Al2S5SeZn3 (space group R3, rhombohedral) / TASK / mean electron effective mass: 0.28 electron masses
chalcopyrite CuGaTe2 (space group I-42d), -0.5% uniaxial strain along [110] / GLLB-SC / mean electron effective mass: 0.07 electron masses
MgSnP2O8 (space group C2/m), +1% biaxial strain in the (010) plane / DFT (PBEsol) (remark: doubtful) / hole mass (harmonic mean over directions): 1.992 m_e
Ba2NiAg3Si2 (space group P3m1), at 4 GPa / r2SCAN meta-GGA / lattice constant a: 4.328 Å / lattice constant c: 11.06 Å / density: 6.601 g/cm³ / mean distance to the nearest neighbour: 2.688 Å / shortest distance from Ag to its first shell of neighbours: 2.561 Å / longest distance from Ag to its first shell of neighbours: 2.759 Å
cubic Hf3N4 (space group I-43d) / HISS / calculated band gap: 2.44 eV [experimental value: band gap 1.8 eV (at an unstated temperature, by x-ray absorption and emission)]
Ag3AuHg2O8 (space group P-1), +2% uniaxial strain along [100] / DFT (PBEsol) / mean electron effective mass: 1.35 electron masses
CsF6KTe (space group P312, trigonal) / r2SCAN meta-GGA / volume: 23.7 Å³ per atom
ClCsF2 (space group P63/mmc, hexagonal) / PET-MAD-S 1.6 (machine-learned potential) / formation energy: -1.81 eV per atom